Computed values

Q: What does PBE give for NaSnP in P63mc (+1% biaxial strain in the (10-10) plane)?
A: The lattice constant c is 11.86 Å, the density is 3.590 g/cm³, the mean distance to the nearest neighbour is 2.744 Å, the shortest distance from Na to its first shell of neighbours is 2.974 Å, the longest distance from Na to its first shell of neighbours is 2.983 Å and the strain normal to the (10-10) plane is -0.404 %.
In experiments on unstrained NaSnP (P63mc), a = 3.882, c = 11.68 Å (298 K, powder XRD).

Task: estimate the CHGNet 0.3.0 (machine-learned potential) result for Ti₂SnBa₃O₉ in P4/mmm (under biaxial strain of -1% in the (100) plane).
Answer: energy relative to the unstrained cell 2.536 meV/atom and mean in-plane stress, positive in tension -2.906 GPa